{"formula": "wadsleyite (Mg2SiO4)", "sg": "Imma", "case": "Bi substituting for Si, 1 in 4", "xc": "r2SCAN-L", "net spin magnetization integrated over the cell [μ_B]": 1, "maximum local spin moment [μ_B]": 0.239}
{"formula": "Tl₂PbZrS₄", "sg": "C2/c, no. 15", "case": "neutral antisite Zr on the Pb sublattice, 32-atom cell", "xc": "GGA-PBEsol", "remark": "doubtful: the moment doesn't fit the electron count, so bands are partly filled on this k-mesh", "net spin magnetization integrated over the cell [μ_B]": 1.881, "maximum local spin moment [μ_B]": 0.435}
{"formula": "Al₇P₂As₅", "sg": "Cm, no. 8", "case": "neutral As vacancy (site 4 of 5), 42-atom cell", "xc": "r2SCAN+D3(BJ)", "net spin magnetization integrated over the cell [μ_B]": 1, "maximum local spin moment [μ_B]": 0.097}
{"formula": "hexagonal perovskite barium nickel trioxide", "case": "Ge incorporated on the O sublattice, 1 in 18", "xc": "r2SCAN+rVV10", "net spin magnetization integrated over the cell [μ_B]": 2, "maximum local spin moment [μ_B]": 0.787}
{"formula": "ordered K₁.₅Na₀.₅PO₃F", "sg": "P3̄m1, no. 164", "case": "neutral F vacancy, 42-atom cell", "xc": "r2SCAN+D3(BJ)", "net spin magnetization integrated over the cell [μ_B]": 1, "maximum local spin moment [μ_B]": 0.104}
{"formula": "AgCrO₃F", "sg": "C2/m, no. 12", "case": "P incorporated on the O sublattice (1-fold site), 1 in 12", "xc": "LDA", "net spin magnetization integrated over the cell [μ_B]": 1, "maximum local spin moment [μ_B]": 0.612}
{"formula": "YSc₂N₃", "sg": "Pmmn, no. 59", "case": "C incorporated on the N sublattice (next to 4 Sc and 2 Y), 8.33% C", "xc": "r2SCAN+rVV10", "remark": "doubtful: the moment doesn't fit the electron count, so bands are partly filled on this k-mesh", "net spin magnetization integrated over the cell [μ_B]": 0.520, "maximum local spin moment [μ_B]": 0.246}
{"formula": "ordered Sn₁.₅Si₁.₅N₄", "sg": "C2, no. 5", "case": "neutral Sn vacancy (site 2 of 2), 28-atom cell", "xc": "GGA-PBEsol", "net spin magnetization integrated over the cell [μ_B]": 4.001, "maximum local spin moment [μ_B]": 0.496}
{"formula": "zinc-blende HgSe", "sg": "F-43m", "case": "Cr substituting for Hg, 1 in 16", "xc": "TM", "net spin magnetization integrated over the cell [μ_B]": 3.926, "maximum local spin moment [μ_B]": 3.516}
{"formula": "Mg₂Fe₃P", "sg": "R3̄m, no. 166", "case": "neutral P vacancy, 24-atom cell", "xc": "HSE", "remark": "not the ground state", "net spin magnetization integrated over the cell [μ_B]": 31.65, "maximum local spin moment [μ_B]": 3.089}
{"formula": "MnWO₄ (manganese tungsten oxide)", "sg": "P2/c, no. 13", "case": "neutral O vacancy (next to 1 Mn and 2 W), 24-atom cell", "xc": "GGA-PBEsol", "net spin magnetization integrated over the cell [μ_B]": 20, "maximum local spin moment [μ_B]": 4.318}
{"formula": "orthorhombic cadmium diphosphide", "case": "Fe incorporated on the P sublattice (site 1 of 2), 1 in 16", "xc": "r²SCAN", "net spin magnetization integrated over the cell [μ_B]": 3, "maximum local spin moment [μ_B]": 2.875}
{"formula": "GaAl6BN8", "sg": "F-43m", "case": "neutral Al vacancy, 32-atom cell", "xc": "r²SCAN", "net spin magnetization integrated over the cell [μ_B]": 3.001, "maximum local spin moment [μ_B]": 0.552}
{"formula": "ceria (cerium(IV) oxide)", "sg": "Fm3̄m, no. 225", "case": "K incorporated on the Ce sublattice, 1 in 8", "xc": "AK13", "net spin magnetization integrated over the cell [μ_B]": 3.002, "maximum local spin moment [μ_B]": 0.231}
{"formula": "ilmenite-type ZnGeO3", "sg": "R-3", "case": "Ag substituting for Ge, 1 in 8", "xc": "HSE", "net spin magnetization integrated over the cell [μ_B]": 1, "maximum local spin moment [μ_B]": 0.308}
{"formula": "tetragonal BaO2", "sg": "I4/mmm", "case": "Al substituting for O, 1 in 32", "xc": "DD-r2SCANH", "net spin magnetization integrated over the cell [μ_B]": 1, "maximum local spin moment [μ_B]": 0.048}
{"formula": "Nb₂FePtSn₂", "sg": "Fdd2, no. 43", "case": "Tl incorporated on the Sn sublattice, 1 in 8", "xc": "TASK", "remark": "doubtful", "net spin magnetization integrated over the cell [μ_B]": 1}
{"formula": "Tl₃FeCl₅", "sg": "Fmmm, no. 69", "case": "Cd incorporated on the Tl sublattice (9-fold site), 1 in 12", "xc": "r²SCAN", "net spin magnetization integrated over the cell [μ_B]": 15, "maximum local spin moment [μ_B]": 3.392}
{"formula": "HfSiC₂", "sg": "P6₃mc, no. 186", "case": "B incorporated on the Si sublattice (site 2 of 2), 1 in 12", "xc": "GGA-PBEsol", "remark": "doubtful: this method may have relaxed the cell to another structure than the given one", "net spin magnetization integrated over the cell [μ_B]": 0.924, "maximum local spin moment [μ_B]": 0.106}
{"formula": "alpha-cristobalite germanium oxide", "case": "neutral Ge vacancy, 24-atom cell", "xc": "optB86b-vdW", "net spin magnetization integrated over the cell [μ_B]": 4, "maximum local spin moment [μ_B]": 0.797}
{"formula": "LiNbO3-type ZnTiO3", "sg": "R3c", "case": "Bi substituting for Ti, 1 in 8", "xc": "LDA+U", "net spin magnetization integrated over the cell [μ_B]": 0.926, "maximum local spin moment [μ_B]": 0.151}
{"formula": "BN (boron nitride)", "sg": "F4̄3m, no. 216", "case": "Co incorporated on the B sublattice, 3.7% Co", "xc": "GGA-PBEsol", "net spin magnetization integrated over the cell [μ_B]": 2, "maximum local spin moment [μ_B]": 1.244}
{"formula": "ordered YSc₀.₇₅In₀.₂₅N₂", "sg": "Imm2, no. 44", "case": "Sr incorporated on the Y sublattice (site 2 of 4), 1 in 8", "xc": "GGA-PBEsol", "remark": "doubtful", "net spin magnetization integrated over the cell [μ_B]": 0.396, "maximum local spin moment [μ_B]": 0.063}
{"formula": "ordered MoS₀.₅SeTe₀.₅", "case": "Br incorporated on the S sublattice in a sheet, 25% Br", "xc": "LDA", "remark": "doubtful: the moment doesn't fit the electron count, so bands are partly filled on this k-mesh", "net spin magnetization integrated over the cell [μ_B]": 0.604, "maximum local spin moment [μ_B]": 0.194}
{"formula": "Sc₂S₃ (discandium trisulfide)", "case": "Bi incorporated on the S sublattice (3-fold site) in a sheet, 1 in 21", "xc": "TPSS", "net spin magnetization integrated over the cell [μ_B]": 1, "maximum local spin moment [μ_B]": 0.460}
{"formula": "L10 iron platinum", "experimental value": "ordered moment = 2.8 μB (for Fe, by neutron diffraction, on a bulk sample)", "xc": "r²SCAN", "net spin magnetization integrated over the cell [μ_B]": 56.67, "maximum local spin moment [μ_B]": 3.281}
{"formula": "ordered VSnS₂.₅Se₁.₅", "sg": "Pm, no. 6", "case": "As incorporated on the Se sublattice (site 2 of 3), 1 in 6", "xc": "HSE12s", "net spin magnetization integrated over the cell [μ_B]": 5.489, "maximum local spin moment [μ_B]": 1.785}
{"formula": "In7GaPAs7", "sg": "P1", "case": "neutral As vacancy (site 2 of 7), 32-atom cell", "xc": "HSE", "remark": "doubtful", "net spin magnetization integrated over the cell [μ_B]": 0.500, "maximum local spin moment [μ_B]": 0.070}
{"formula": "ordered Mg₀.₁₂₅Cd₀.₁₂₅Zn₀.₇₅O", "sg": "P3m1, no. 156", "case": "neutral Zn vacancy (site 1 of 2), 32-atom cell", "xc": "r2SCAN+rVV10", "net spin magnetization integrated over the cell [μ_B]": 1.942, "maximum local spin moment [μ_B]": 0.400}
{"formula": "Sr₂Ti₃O₈", "sg": "C2/m, no. 12", "case": "Ta incorporated on the Ti sublattice (site 2 of 2), 1 in 6", "xc": "GGA-PBEsol", "net spin magnetization integrated over the cell [μ_B]": 0.966, "maximum local spin moment [μ_B]": 0.181}
{"formula": "SrRu₂O₆", "sg": "P3̄1m, no. 162", "case": "Si incorporated on the O sublattice, 5.56% Si", "xc": "r²SCAN", "remark": "doubtful: the run may have ended in a false, metastable or unconverged electronic or spin state", "net spin magnetization integrated over the cell [μ_B]": 6, "maximum local spin moment [μ_B]": 1.361}
{"formula": "CaPtF₆ (calcium hexafluoroplatinate(IV))", "sg": "R3̄, no. 148", "case": "Lu incorporated on the Ca sublattice, 1 in 4", "xc": "GGA-PBEsol", "net spin magnetization integrated over the cell [μ_B]": 1, "maximum local spin moment [μ_B]": 0.196}